Formula	Space group	Case	experiment	Theory	Remark	Calculated E_g (direct) [eV]
PbSnO3	Amm2, orthorhombic	-	PbSnO3 (Fd-3m): band gap 2.8 eV (powder, UV-vis diffuse reflectance)	DFT (PBEsol)	-	2.235
SrGeTeS6	P312	-	-	HSE06@PBE	-	1.108
LiCaSb	P4/nmm, tetragonal	+1% biaxial strain in the (001) plane	-	GW (G0W0 from PBE)	-	1.769
BaSrZr2O6	R3m, rhombohedral	+2.25% biaxial strain in the (0001) plane, other dimensions held	-	HSE06@PBE	-	5.028
AgLiTaNbO6	R3	-1% uniaxial strain along [0001]	-	PBE0@PBE	-	5.030
InGa5Te5Se	-	sheet	-	HSE06@PBE	-	1.917
ZnBi2Te4	-	isolated sheet	-	HSE06 hybrid DFT	-	1.597
Ga3AlSb2As2	Pmm2, orthorhombic	+3% biaxial strain in the (100) plane, other dimensions held	-	r2SCAN meta-GGA	doubtful: the gap is so narrow that the bands may be crossed or inverted	0.098
ordered Sn0.25Si0.75	R3m, rhombohedral	+1.5% uniaxial strain along [11-20], other dimensions held	-	HSE06 hybrid DFT	-	0.818
Cd2TiSiO6	Fm-3m, cubic	on the lattice of Ca2TiSiO6	-	HSE06 hybrid DFT	-	2.185
Ba2ZrGeO6	Amm2	on the lattice of Pb2ZrGeO6	-	PBE0@PBE	-	5.498
NiO2	-	isolated sheet, -1.5% biaxial strain in its plane	-	DFT (PBEsol)	-	1.587
CdZn2O3	Imm2, orthorhombic	+2% biaxial strain in the (001) plane	-	PBE0@PBE	-	2.204
Sc3Zn2CdGa3O12	Cm, monoclinic	-	-	HSE06 hybrid DFT	-	3.943
Hf3Si3N8	P31c	on the lattice of Ge3Si3N8	-	DFT (PBE)	-	3.091
ordered PbS0.5Se0.5	R-3m, rhombohedral	at 1.5 GPa	PbS0.5Se0.5 (alloy, Fm-3m) at ambient pressure: band gap 0.33 eV (300 K)	DFT-LDA	doubtful: the gap is so narrow that the bands may be crossed or inverted	0.080
InI	-	isolated sheet	-	DFT (PBEsol)	-	1.895
Hg6Si2O7	-	isolated sheet, -1.2% uniaxial strain along a shortest lattice vector	-	DFT-LDA	-	2.340
Cd2ZnS3	I-4m2	+3% biaxial strain in the (001) plane	-	HSE06@PBE	-	2.114
stannite Ag2ZnSnS4	-	-	-	GW (G0W0 from PBE)	-	0.715
YF3	Pm-3m, cubic	-	-	GW (G0W0 from PBE)	-	11.15
GeO2	P6_222, hexagonal	on the lattice of TiO2	unstrained GeO2 (rutile, P42/mnm): band gap 4.68 eV (10 K, optical absorption)	r2SCAN meta-GGA	-	1.938
Sr2H2ClBr	P4mm, tetragonal	+2.25% shear strain between [110] and [001]	-	GW (G0W0 from PBE)	-	5.903
MgCd2ZnS4	Cm, monoclinic	-	-	HSE06@PBE	-	2.629
ScAlO3	R3c, rhombohedral	-3.6% uniaxial strain along [0001]	-	revPBE	-	4.742
Si	C2/m, monoclinic	-	Si (Fd-3m): smallest direct gap 3.3 eV (298 K)	GW (G0W0 from PBE)	-	1.042
Ge3Si3N8	P31c	+3% biaxial strain in the (0001) plane	-	PBE0@PBE	-	5.135
WSSe	-	sheet, +1.5% biaxial strain in its plane	-	DFT (PBEsol)	-	1.631
Na3CuO2	Ibam, orthorhombic	-1.6% biaxial strain in the (001) plane	-	DFT (PBE)	-	1.429
CaZn2P2	P-3m1, trigonal	-1% biaxial strain in the (0001) plane	-	PBEsol+D3(BJ)	-	1.258
ZrSi5C6	P3m1, trigonal	-	-	DFT (PBEsol)	-	0.904
ScInSi2O7	C2	at 3 GPa	-	DFT (PBEsol)	-	3.707